RS-DDH predicts that C₂₈H₁₆N₂ (C2/c, No. 15) (at 3 GPa) has a calculated minimum direct energy gap of 2.686 eV.

HSE06 gives HgCd3Se2Te2 (R3m) (on the lattice of HgZn3Se2Te2) a calculated minimum direct energy gap of 0.856 eV.

HSE06 predicts that orthorhombic BeSiN₂ (under biaxial strain of +0.75% in the (001) plane) has a calculated minimum direct energy gap of 6.708 eV, a hole eff. mass (directional harmonic avg.) of 0.709 m_0, an E(ε) − E(0) of 1.672 meV atom⁻¹ and a direction-averaged in-plane stress σip (positive for tension) of 4.471 GPa.

PBE0 predicts that LaMoSbO₆ (P312, No. 149) has a calculated minimum direct energy gap of 2.468 eV.

mBEEF gives CsCaP (P4/nmm, No. 129) a calculated minimum direct energy gap of 2.415 eV.

HSE06 gives zircon-type ScVO4 (I41/amd) a calculated minimum direct energy gap of 4.244 eV and a 50th-percentile optical transition energy of 8.590 eV. Experimentally, ScVO4 (I41/amd) has an optical gap of 3.49 eV (77 K, lowest band of the luminescence excitation spectrum).

HSE06 predicts that Cs₂AsGeH (P2₁/m, No. 11) has a calculated minimum direct energy gap of 0.957 eV.

PBEsol gives Tl₂TeCl₄Br₂ (I4/mmm, No. 139) (using the Cs₂TeCl₄Br₂ cell parameters) a calculated minimum direct energy gap of 2.501 eV.